Computed values

compound	space group	case	method	result	measured
In₃GaSe₂S₂	#160	under biaxial strain of +1.6% in the (0001) plane	PBEsol+D3(BJ)	theoretical band gap 0.32 eV	-
HfMo2	Fd-3m	+0.5% uniaxial strain along [110]	revPBE	density of states within about 0.2 eV of the Fermi level 0.528 states/eV per atom	-
CsBiNb₂O₇	#123	-	MACE-MPA-0 (machine-learned potential)	volume 16.3 Å³ per atom	-
HfPtSi	Pnma	-	DFT (PBE)	density 13.70 g/cm³; mean distance to the nearest neighbour 2.569 Å; lattice constant a 6.589 Å; lattice constant b 3.905 Å; lattice constant c 7.569 Å; mean distance from the Hf site to its 15 nearest neighbours 3.048 Å	a = 6.55, b = 3.881, c = 7.505 Å (quoted from experiment, on the paper's own axes)